At the r²SCAN+SOC level, tetragonal TaRu3In2 (space group P4/mmm) shows an energy of formation of -0.29 eV/atom.
According to HSE06, CaHfIrAl (space group F-43m) has a calculated smallest direct gap of 2.317 eV and a hole mass (harmonic mean over directions) of 0.586 m_e.
At the HSE06 level, Co2FeAl (space group Fm-3m) (-3.6% uniaxial strain along [001], other dimensions held) shows a net moment of 1.25 μB/atom. Measurements on unstrained Co2FeAl (L2_1 Heusler, partly disordered, Fm-3m) find a saturation moment per atom of 1.323 μB (SQUID magnetometry).
At the M08-HX level, cubic K2MgZnF6 (space group Fm-3m) shows a calculated band gap of 12.13 eV.